Formula  Space group  Functional  Remark  Volume [Å³/atom]  experiment
PtTe2  P-3m1  SevenNet-l3i5 (machine-learned potential)  -  26.1  volume = 24.43 Å³/atom (diffraction)
intermetallic BaMg<sub>2</sub>Pb<sub>2</sub>  #129  SevenNet-0 (machine-learned potential)  -  31.3  volume = 30.27 Å³/atom (diffraction)
CdHgS2  R3m  PBEsol  -  25.1  -
chalcopyrite copper indium diselenide  -  r2SCAN+rVV10  -  24.2  volume = 24.30 Å³/atom (293 K, diffraction)
Ti<sub>2</sub>SiGe<sub>3</sub>  #5  PET-OMat-S (machine-learned potential)  -  15.7  -
silver selenide (Ag<sub>2</sub>Se)  #225  LDA  -  20.0  Ag2Se (P212121): volume = 19.86 Å³/atom (290 K, diffraction)
TiBi2AlO6  R-3  r2SCAN  -  11.6  -
Y<sub>2</sub>O<sub>2</sub>BrCl  #99  SevenNet-0 (machine-learned potential)  -  22.5  -
GeSi2O6  C2  SevenNet-l3i5 (machine-learned potential)  -  13.6  -
calcium platinum oxide (Ca<sub>2</sub>Pt<sub>3</sub>O<sub>8</sub>)  #166  PBE  -  13.7  volume = 13.13 Å³/atom (diffraction)
cadmium indium aluminum oxide (CdInAlO<sub>4</sub>)  #160  PBE  -  12.7  -
hafnium titanium oxide (HfTi<sub>3</sub>O<sub>8</sub>)  #71  CHGNet 0.3.0 (machine-learned potential)  -  11.2  -
tantalum tungsten zirconium sulfide (TaW<sub>2</sub>ZrS<sub>8</sub>)  #25  PBE+D3(BJ)  -  18.7  -
intermetallic AgNiIn<sub>4</sub>  #97  SevenNet-l3i5 (machine-learned potential)  -  20.9  -
magnesium cadmium zinc oxide (MgCd<sub>2</sub>Zn<sub>3</sub>O<sub>6</sub>)  #8  r2SCAN+D3(BJ)-ATM  -  13.1  -
lithium iron nickel oxide (Li<sub>2</sub>FeNi<sub>3</sub>O<sub>8</sub>)  #166  PBE  doubtful  9.5  -
potassium tantalum niobium oxide (K<sub>2</sub>TaNbO<sub>6</sub>)  #123  revPBE  -  13.3  -
chalcopyrite ZnGeAs2  I-42d  r2SCAN  -  22.5  volume = 22.40 Å³/atom (diffraction)
zirconium titanium nitride (Zr<sub>2</sub>Ti<sub>3</sub>N<sub>5</sub>)  #12  SevenNet-l3i5 (machine-learned potential)  -  10.7  -
intermetallic NiAl<sub>2</sub>  #164  PBEsol  -  13.5  -
titanium chromium nitride (Ti<sub>2</sub>CrN<sub>3</sub>)  #71  MACE-MPA-0 (machine-learned potential)  -  9.1  -
cobalt zirconium silicide (Co<sub>2</sub>ZrSi<sub>2</sub>)  #69  PBE  -  13.5  -
BaSrZrTiO<sub>6</sub>  #25  SevenNet-0 (machine-learned potential)  -  14.1  -
In<sub>4</sub>AlP<sub>3</sub>As<sub>2</sub>  #1  PBE  -  26.3  -
lithium cobalt arsenide (LiCoAs)  #129  SevenNet-0 (machine-learned potential)  -  14.4  -
CaCo2As2  I4/mmm  PBEsol  -  15.8  -
rhombohedral sodium niobate  #161  SevenNet-l3i5 (machine-learned potential)  -  12.6  volume = 11.93 Å³/atom (84 K, diffraction)
zinc blende cadmium telluride  -  r2SCAN  -  35.3  volume = 34.01 Å³/atom (diffraction)
Sb2S3  C2/m  LDA  -  22.9  Sb2S3 (Pnma): volume = 24.25 Å³/atom (173 K, diffraction)
wurtzite indium arsenide  #186  PBE  -  29.6  InAs (F-43m): volume = 27.79 Å³/atom (diffraction)
barium strontium titanium oxide (Ba<sub>2</sub>SrTi<sub>3</sub>O<sub>9</sub>)  #156  rigid-ion Morse (force field)  doubtful  12.6  -
gallium aluminum antimonide (Ga<sub>3</sub>Al<sub>2</sub>Sb<sub>5</sub>)  #44  PET-OMAD-S (machine-learned potential)  -  28.8  -